Within r2SCAN, rhombohedral Ca₃MnNiO₆ [No. 167] is found to have a net magnetic moment μ of 0.09 μB per atom.
Within PBEsol, SiC3 [Imm2] (on the lattice of GeC3) is found to have an average nearest-neighbour interatomic distance of 1.653 Å and a ⟨d⟩ from the Si site to its 4 NNs of 1.916 Å.
When HfRh3 (Pm-3m) at ambient pressure is measured, the volume is 14.96 Å³/atom (diffraction). Within SCAN, HfRh3 [Pm-3m] (at 12 GPa) is found to have a volume of 14.0 A^3/atom.
In experiments on unstrained NaBr (Fm-3m), the refractive index is 1.615 (n_infinity, electronic long-wavelength limit). In experiments on unstrained NaBr (NaCl type, Fm-3m), the electronic permittivity is 2.62. Within PBE, rock-salt sodium bromide (+2.4% isotropic strain within the (001) plane) is found to have a lowest ω_opt(Γ) (< 0 if imaginary) of 100.6 cm⁻¹, an orientationally averaged electronic relative permittivity ε_r,∞ of 2.794, an orientationally averaged refractive index in the long-wavelength limit of 1.671 and an optical anisotropy Δn (n_e − n_o) of -0.003.
hexagonal Pd₄GeSi [No. 187] was studied in PBE, where its near-Fermi-level density of states (DOS, window half-width ≈ 0.2 eV) equals 0.510 states/eV per atom.
Within PBE, RbCuAlN2 [P-4m2] (+0.5% biaxial strain in the (001) plane) is found to have a calculated band gap E_g of 0.00 eV.
KYAg10 [P6/mmm] (+1.6% uniaxial strain along [1-100]) was studied in PBEsol, where its volume equals 20.3 A^3/atom.
Within PBEsol, orthorhombic LiCaCu₄ [No. 65] (+1.5% isotropic strain within the (100) plane) is found to have a calculated band gap E_g of 0.00 eV.